Formula; Space group; System; Method; Result; experimental value
cubic Pt3Li; Pm-3m; -; GGA-PBEsol; "elastic constant C44 126.9 GPa; Poisson's ratio (Hill average) 0.300; longitudinal speed of sound in a polycrystal 4.434 km/s; transverse speed of sound in a polycrystal 2.369 km/s; elastic Debye temperature 326.9 K"; -
rhombohedral WNb2TaC4; R3m; -; PET-OMAD-S (machine-learned potential); elastic constant C44 182.7 GPa; -
La2CrNiO6; R-3; -; PBE+U; energy of formation -2.9 eV per atom; -
orthorhombic NbTa2Si6; C222; -; GGA-PBE; density of states within about 0.2 eV of the Fermi level 0.371 states/eV per atom; -
trigonal AlGa2As3; P3m1; -2.25% (0001) biaxial strain; PET-OMat-S (machine-learned potential); "energy relative to the unstrained cell 11.35 meV/atom; mean in-plane stress, positive in tension -3.528 GPa"; -
tetragonal CuOsZr2; P4/mmm; uniaxially strained by +1.6% along [110], zero transverse strain; SevenNet-l3i5 (machine-learned potential); "energy relative to the unstrained cell 2.835 meV/atom; uniaxial stress, positive in tension 3.149 GPa"; -
TaNbCo4; F-43m; -2.4% uniaxial strain along [001]; PET-OMat-S (machine-learned potential); volume 13 Å³ per atom; -
ordered W0.5Mo0.5S1.25Se0.75; -; ultrathin sheet, uniaxial strain ε_yy = +1.2%, y in-plane and ⊥ shortest lattice vector; optB88-vdW; "hole mass (harmonic mean over directions) 2.639 m_e; energy relative to the unstrained cell 1.665 meV/atom; uniaxial stress, positive in tension 1.443 N/m"; -
cubic NiCo3Si8; Pm-3m; uniaxial strain ε = +0.8% along [001]; PET-MAD-S 1.6 (machine-learned potential); "energy relative to the unstrained cell 0.293 meV/atom; uniaxial stress, positive in tension 1.001 GPa"; -
monoclinic CSiO4; C2; -; GGA-PBE; theoretical band gap 6.1 eV; -
orthorhombic ZrPbO3; Amm2; -; MACE-MPA-0 (machine-learned potential); volume 15 Å³ per atom; volume = 14.36 Å³/atom (diffraction)
monoclinic FeRuAl2O6; C2/m; -; GGA-PBE; mean distance from the Al site to its first shell of neighbours 1.775 Å; -
rutile GeO2; P42/mnm; -; GGA-PBEsol; lowest optical phonon at the zone centre (negative if imaginary) 150.7 cm⁻¹; -
orthorhombic Ta2NbV2C5; Immm; uniaxial strain ε = +1.2% along [010]; GGA-PBE; "lattice constant a 3.090 Å; lattice constant b 4.436 Å; lattice constant c 15.41 Å; density 9.699 g/cm³; mean distance to the nearest neighbour 2.166 Å; shortest distance from V to its first shell of neighbours 2.146 Å"; -
monoclinic SnIn4Ag5; Cm; -; r2SCAN meta-GGA; "lattice constant a 19.44 Å; lattice constant b 3.089 Å; lattice constant c 7.196 Å; density 8.594 g/cm³; mean distance to the nearest neighbour 2.899 Å; β of the conventional cell 92.01 °"; -
tetragonal VTaS5; I4mm; -; GGA-PBE; density of states within about 0.2 eV of the Fermi level 0.573 states/eV per atom; -